MS-PBEl run on chalcopyrite AgGaTe2, (001) in-plane biaxial strain of +0.5% finished: harmonic mean of the directional hole effective masses = 0.118 m₀
DFT (PBEsol) run on V2O5 (Pbam), +4.5% shear strain between [010] and [001] (remark: doubtful: it relaxed to a cell whose proportions differ from the given one's by over 8%) finished: average electron effective mass = 0.92 m₀
DFT (r2SCAN) run on Mg2GeO4 (C2/m), at the lattice parameters of Mg2SnO4 (remark: doubtful: a control may not isolate what it is meant to, or may not be quite as described) finished: harmonic mean of the directional hole effective masses = 2.517 m₀, median optical transition energy = 10.53 eV
rev-vdW-DF2 run on FeSiO3 (Pmma) (remark: doubtful: it relaxed to a cell whose proportions differ from the given one's by over 8%) finished: atomic volume = 12.4 Å3/atom; vs lab value: FeSiO3 (Pbca): volume 10.94 Å³/atom (diffraction)
AM05 run on BeHg3Se2Te2 (Pmm2) finished: atomic volume = 28.6 Å3/atom
mTASK run on Ca2GeTe4 (P21/m) finished: theoretical direct band gap = 0.912 eV
MS-B86bl run on ErPdBi (F-43m) finished: ΔEf = -1.03 eV/atom
DFT-LDA run on C15 CaPd2 (Fd-3m) finished: atomic volume = 17.7 Å3/atom
DFT (PBEsol) run on Lu4ScAl5 (P4/mmm) finished: ΔEf = -0.40 eV/atom
r2SCAN+D3(BJ) run on Hf2PtS6 (P-3m1) finished: ΔEf = -1.43 eV/atom
MN15-L run on Ba2HfOS3 (Immm) finished: harmonic mean of the directional hole effective masses = 0.701 m₀
DFT (PBEsol) run on HfAu2 (I4/mmm), under 3 GPa pressure finished: atomic volume = 17.6 Å3/atom
HSE06+D3(BJ) run on C12H14Ru (P212121) finished: lowest zone-center optical phonon frequency (negative if imaginary) = 24.30 cm⁻¹
DFT (PBEsol) run on VAl2Fe (I-4m2) finished: atomic volume = 12.8 Å3/atom
DFT (r2SCAN) run on SrCuGe3 (I4mm) finished: bulk modulus = 71 GPa
DFT (PBEsol) run on ZnCuAl4O8 (F-43m) finished: electronic density of states near the Fermi level (within about 0.4 eV) = 0.245 states/eV per atom, spin polarization near the Fermi level = -77.84 %, largest single-site spin moment (m_max) = 0.606 Bohr magnetons
DFT (PBEsol) run on Fe3Sn (P63/mmc), (10-10) in-plane biaxial strain of +0.5% finished: net magnetization = 1.64 Bohr magnetons per atom; vs lab value: unstrained Fe3Sn (P63/mmc): saturation moment per atom 1.7 μB (single crystal, 2 K, SQUID magnetometry)
hybrid DFT (HSE06) run on MgMnSe2 (P-4m2) (remark: doubtful: it includes the strain energy of another functional's geometry) finished: ΔEf = -1.22 eV/atom
SevenNet-0+D3(BJ) (machine-learned potential) run on Ba5P4 (Cmce) finished: ΔEf = -1.07 eV/atom
Stillinger-Weber (force field) run on Hg2Cd3Se4Te (Imm2), +2% biaxial strain in the (100) plane finished: total energy per atom referenced to zero strain = 6.238 meV per atom, average in-plane normal stress (+ tensile, − compressive) = 1.704 GPa
DFT (r2SCAN) run on La2Rh3Hg (R-3m) finished: electronic density of states near the Fermi level (within about 0.2 eV) = 0.645 states/eV per atom, G_Hill = 35.52 GPa, VRH Young's modulus = 97.05 GPa, elastic stiffness coefficient c11 = 169.8 GPa, elastic stiffness coefficient c12 = 69.39 GPa, elastic stiffness coefficient c13 = 106.3 GPa
r2SCAN+D3(BJ) run on Ge3TeSSe4 (P3m1) finished: electronic density of states near the Fermi level (within about 0.2 eV) = 0.262 states/eV per atom
LAK run on W2Re3S6Se4 (Cm) finished: electronic density of states near the Fermi level (within about 0.4 eV) = 0.309 states/eV per atom
MGGAC run on MnFeCo2Ge2 (Pmc21) finished: theoretical bandgap = 0.00 eV
hybrid DFT (HSE06) run on Y2Ru3RhB4C2 (C222) finished: theoretical bandgap = 0.00 eV
MACE-MPA-0+D3(BJ) (machine-learned potential) run on Sr2LaRuO6 (P-1) finished: ΔEf = -2.59 eV/atom
DFT-LDA run on MnCoIn (I4mm) finished: atomic volume = 13.7 Å3/atom
hybrid DFT (HSE06) run on MgAl10O16 (R3m), uniaxial [1-100] strain of +1.6% finished: theoretical bandgap = 6.49 eV
PET-MAD-S 1.6 (machine-learned potential) run on Sr3Zn2Sn2 (Immm) finished: ΔEf = -0.61 eV/atom
HSE06+D3(BJ) run on C7H11NO5 (P-1), uniaxial [010] strain of -1% (remark: doubtful) finished: harmonic mean of the directional hole effective masses = 6.492 m₀
hybrid DFT (HSE06) run on NaCd2GaO4 (I-42m) finished: atomic volume = 14.8 Å3/atom
r2SCAN+D4 run on C14H12N2Se4 (P-1) finished: atomic volume = 10.9 Å3/atom